When the Cd4MgTe5 (11-20) surface (R3m, No. 160) (4.6 Å thin film) is calculated with hybrid DFT (HSE06), the valence band maximum below the vacuum level is 5.98 eV.

We ran optB88-vdW on the (110) surface of NiMoO4 (Cmcm) (9.4 Å film) (remark: doubtful) and found that its valence band maximum below the vacuum level is 5.22 eV.

We ran HSEsol on the SnBaS3 (010) surface (Pnma, No. 62) (7.9 Å thin film) and found that its valence band maximum below the vacuum level is 6.06 eV.

When the (010) surface of InGaAs2 (Pmc21) (7.2 Å film) is calculated with MGGAC, the valence band maximum below the vacuum level is 5.48 eV.

We ran WC on the Ga2In3P5 (010) surface (Imm2, No. 44) (10.1 Å thin film) and found that its valence band maximum below the vacuum level is 5.04 eV.

We ran EV93 on the (010) surface of La4N2O3 (C2/m) (7.3 Å film) and found that its valence band maximum below the vacuum level is 2.68 eV.

We ran DFT-PBEsol on the Na2KCsTe2 (10-10) surface (P-3m1, No. 164) (4.6 Å thin film) and found that its valence band maximum below the vacuum level is 3.15 eV.

We ran HISS on the Cd3Mg2Se2Te3 (100) surface (Imm2, No. 44) (8.9 Å thin film) (remark: doubtful: the cells may differ in a second way, such as a distortion that only some of them made, so their differences needn't come from the stated change) and found that its valence band maximum below the vacuum level is 6.27 eV.

We ran DFT-PBEsol on the PtLi2H6 (111) surface (Fm-3m, No. 225) (3.8 Å thin film) and found that its valence band maximum below the vacuum level is 6.07 eV.

When an atomically thin sheet of SnPS3 (R-3, No. 148) (1 layer thick) is calculated with r²SCAN+rVV10, the valence band maximum below the vacuum level is 5.95 eV.

When the PtLaAs (110) surface (I41md, No. 109) (8.9 Å thin film) is calculated with hybrid DFT (HSE06), the valence band maximum below the vacuum level is 3.85 eV.

We ran DFT-PBEsol on the SnSr2S3 (001) surface (C2/c, No. 15) (11.9 Å thin film) and found that its valence band maximum below the vacuum level is 3.65 eV.

When the ZnCsAs (010) surface (C2/m, No. 12) (6.3 Å thin film) is calculated with r²SCAN+SOC, the valence band maximum below the vacuum level is 3.65 eV.

When the AlIn3As4 (11-20) surface (P3m1, No. 156) (10.5 Å thin film) is calculated with r²SCAN+rVV10, the valence band maximum below the vacuum level is 5.33 eV.

Measurements on SnCu2S3 (Cc) find an ionisation energy of 5.18 eV (powder, photoemission yield spectroscopy). When the SnCu2S3 (010) surface (Imm2, No. 44) (17.1 Å thin film) is calculated with hybrid DFT (HSE06), the valence band maximum below the vacuum level is 5.38 eV.

When an atomically thin sheet of MoW2S4Te2 (Cm, No. 8) (1 layer thick) is calculated with SG4 (remark: doubtful), the valence band maximum below the vacuum level is 4.66 eV.

When the BaKSb (10-10) surface (P63/mmc, No. 194) (10.3 Å thin film) is calculated with mTASK, the valence band maximum below the vacuum level is 2.69 eV.

When the LuFrS2 (11-20) surface (P63/mmc, No. 194) (7.9 Å thin film) is calculated with DFT-PBEsol, the valence band maximum below the vacuum level is 4.15 eV.

When a (110) film of CuGaTe2 (about 8 Å thick) is calculated with hybrid DFT (HSE06), the valence band maximum below the vacuum level is 5.26 eV.

When the Ba2PoMnO6 (110) surface (Fm-3m, No. 225) (5.8 Å thin film) is calculated with DFT-PBEsol (remark: not the ground state), the valence band maximum below the vacuum level is 4.09 eV.

We ran r²SCAN+D3(BJ)-ATM on the ScAsSe (001) surface (Pnma, No. 62) (13.6 Å thin film) and found that its valence band maximum below the vacuum level is 4.93 eV.

We ran LAK on the Al2BAs3 (010) surface (Imm2, No. 44) (17.1 Å thin film) and found that its valence band maximum below the vacuum level is 4.89 eV.

When the (010) surface of AgHg2InS4 (Cm) (6.2 Å film) is calculated with DFT-PBEsol, the valence band maximum below the vacuum level is 5.43 eV.

When an atomically thin sheet of TeSe2 (C2, No. 5) (1 layer thick) is calculated with SCAN+rVV10 (remark: doubtful: it relaxed to a cell whose proportions differ from the given one's by over 8%), the valence band maximum below the vacuum level is 5.59 eV.